Formula & Symmetry & Case & Functional & Remark & Result & expt. \\
\hline
AsTe & Fm-3m & +2.4% uniaxial strain along [111], other dimensions held & PBE & doubtful & density of electronic states g(E) within roughly 0.2 eV on either side of the Fermi level 0.592 states/eV per atom; average Fermi velocity 14.02 10⁵ m/s & - \\
LaCrGe₃ & P6₃/mmc, No. 194 & - & PBEsol & - & density of electronic states g(E) within roughly 0.2 eV on either side of the Fermi level 0.341 states/eV per atom; near-E_F spin polarization -57.49 %; highest spin moment of any atom 1.396 μ_B & ordered moment 1.22 μB (for Cr, by neutron diffraction) \\
LuNbSe₄ & - & sheet, -0.75% uniaxial strain in its plane, at right angles to a shortest lattice vector & PBEsol & - & density of electronic states g(E) within roughly 0.2 eV on either side of the Fermi level 0.156 states/eV per atom; E_strained − E_unstrained 0.388 meV per atom; uniaxial stress (tension positive) -0.441 N/m & - \\
HfTiV₂N₄ & P2/m, No. 10 & +3% biaxial strain in the (001) plane, other dimensions held & PBE & - & density of electronic states g(E) within roughly 0.2 eV on either side of the Fermi level 0.574 states/eV per atom & - \\
MnFe₂Ni₃ & Pmmm, No. 47 & -1.5% biaxial strain in the (100) plane & PBEsol & - & density of electronic states g(E) within roughly 0.2 eV on either side of the Fermi level 1.081 states/eV per atom; near-E_F spin polarization 28.86 %; highest spin moment of any atom 2.362 μ_B; E_strained − E_unstrained 7.130 meV per atom; mean biaxial stress (tension positive) -7.163 GPa & - \\
L10 NiFe & P4/mmm, No. 123 & +3% biaxial strain in the (100) plane & WC & - & density of electronic states g(E) within roughly 0.2 eV on either side of the Fermi level 0.674 states/eV per atom; average Fermi velocity 4.457 10⁵ m/s; near-E_F spin polarization -33.85 %; highest spin moment of any atom 2.596 μ_B & unstrained NiFe (alloy, Fm-3m): ordered moment 2.6 μB (for Fe, neutron diffuse scattering) \\
PbSrRu₂O₆ & Amm2, No. 38 & - & PBEsol & - & density of electronic states g(E) within roughly 0.2 eV on either side of the Fermi level 0.593 states/eV per atom & - \\
WVO₄ & I4̄m2, No. 119 & started as Imm2 & PBE & - & density of electronic states g(E) within roughly 0.2 eV on either side of the Fermi level 0.514 states/eV per atom; near-E_F spin polarization 77.37 %; highest spin moment of any atom 2.020 μ_B; energy per atom referenced to the I4̄m2 structure 0.00 meV per atom & - \\